{"compound": "Y3Ga2N5", "space_group": "R-3m, rhombohedral", "method": "MACE-MPA-0 (machine-learned potential)", "remark": "without LO-TO splitting", "highest zone-center phonon frequency [cm-1]": 567}
{"compound": "Mg6WSeO12", "space_group": "R-3, rhombohedral", "method": "DFT-PBEsol", "remark": "without LO-TO splitting", "highest zone-center phonon frequency [cm-1]": 842}
{"compound": "ferroelectric lithium metaniobate", "system": "uniaxial strain ε = -0.5% along [11-20]", "lab value": "unstrained LiNbO3 (R-3): highest zone-centre phonon = 738 cm⁻¹ (powder, Raman scattering)", "method": "DFT-PBE", "remark": "without LO-TO splitting", "highest zone-center phonon frequency [cm-1]": 859}
{"compound": "AuScCl4", "space_group": "C2/m", "method": "PBE+D3(BJ)", "remark": "without LO-TO splitting", "highest zone-center phonon frequency [cm-1]": 313}